DFT results

crystal  symmetry  system  method  remark  result  measured
BiLi2NbO6  No. 148  (0001)-plane biaxial strain: +2.25%, cell clamped out of plane  HSE06@PBE  -  calculated lowest direct bandgap 2.687 eV  -
strontium nitride chloride (Sr2NCl)  No. 166  (0001)-plane biaxial strain: -1%  DFT (PBE)  -  calculated energy gap 1.8 eV  -
In2Ge2O7  Fd-3m  +1% biaxial strain in the (110) plane, other dimensions held  PBEsol0  -  calculated lowest direct bandgap 3.550 eV  unstrained In2Ge2O7 (C2/m): band gap = 4.43 eV
Br2O2PbZr  No. 99  -  DFT (LDA)  doubtful  harmonic mean of the directional hole effective masses 0.793 m0  -
As4BIn5PSb  No. 6  -  HSE06+D3(BJ)  doubtful: the step to a band edge, which was taken from another method's bands, may not hold here  calculated energy gap 0.0 eV  -
KNbS3  R3m  -  DFT (r2SCAN)  -  V/N 24 Å3/atom  -
Au4PbSnP4  Amm2  -  PET-OMat-S (machine-learned potential)  without LO-TO splitting  top zone-centre optical mode 485 cm^-1  -
CdSeSnTe  No. 156  -  PET-OMAD-S (machine-learned potential)  -  VRH shear modulus G 6.86 GPa; polycrystalline Young's modulus (Hill) 19.23 GPa; elastic stiffness c11 53.54 GPa; elastic stiffness c12 50.02 GPa; elastic stiffness c13 14.76 GPa; elastic stiffness c33 44.03 GPa  -
wurtzite Si0.5Ge0.5  No. 186  -  rSCAN  -  calculated energy gap 0.7 eV  Si0.5Ge0.5 (alloy, amorphous): optical gap = 1.45 eV (film, hydrogenated a-Si,Ge:H, about 50 at.% Ge, glow discharge, Tauc plot)
ordered Sn0.1Si0.9  No. 160  -  GFN1-xTB (tight binding)  -  V/N 23 Å3/atom  -
ilmenite-type LiNbO3  R-3  -  DFT (r2SCAN)  -  calculated energy gap 4.4 eV  LiNbO3 (R3c): optical gap = 3.78 eV
DyNaO8Pd6  No. 200  -  DFT (PBEsol)  -  magnetization M 0.3 μ_B/atom  -
BaSrTiPbO6  F-43m  -  DFT (PBEsol)  -  harmonic mean of the directional hole effective masses 1.112 m0  -
Be2CLi2Te  No. 99  -  PBE+D3  -  calculated energy gap 0.0 eV  -
CGe3  No. 156  (0001)-plane biaxial strain: -0.8%  DFT (LDA)  -  calculated energy gap 0.0 eV  -
CoNi3Si8  No. 47  (001)-plane biaxial strain: +1.5%, cell clamped out of plane  vdW-DF2  doubtful  electronic density of states near the Fermi level (within about 0.4 eV) 0.212 states/eV per atom  -
SnPb3C4  P3m1  -  MACE-MPA-0 (machine-learned potential)  without LO-TO splitting  top zone-centre optical mode 455 cm^-1  -
ordered Mg0.25Cd0.5Zn0.25O  No. 156  -  PBE+D4  -  calculated lowest direct bandgap 0.360 eV  -
ordered Zr0.125Hf0.875Si  No. 47  -  MS2  -  electronic density of states near the Fermi level (within about 0.4 eV) 0.494 states/eV per atom  -
titanium dioxide-II  No. 60  -  DFT (r2SCAN)  -  V/N 10 Å3/atom  TiO2 (P42/mnm): volume = 10.40 Å³/atom (diffraction)
hafnium germanate (HfGeO4)  No. 30  -  MACE-MPA-0 (machine-learned potential)  doubtful: it relaxed to a cell whose proportions differ from the given one's by over 8%  formation enthalpy -2.7 eV/atom  -
BiO2ScTe  No. 107  -  MACE-MPA-0+D3(BJ) (machine-learned potential)  -  elastic stiffness c44 22.65 GPa; Hill-averaged Poisson ratio 0.323; polycrystalline longitudinal sound velocity 4.296 km s⁻¹; speed of sound (shear waves, polycrystal) 2.198 km s⁻¹; Debye characteristic temperature from elastic data 280.1 K  -
lead zirconate (PbZrO3)  No. 38  (010)-plane biaxial strain: +1.6%, cell clamped out of plane  DFT (LDA)  -  calculated energy gap 2.5 eV  -
Ge3Si3N8  C2  +1% uniaxial strain along [100], other dimensions held  GLLB-SC  -  conduction-band effective mass 0.33 m0  -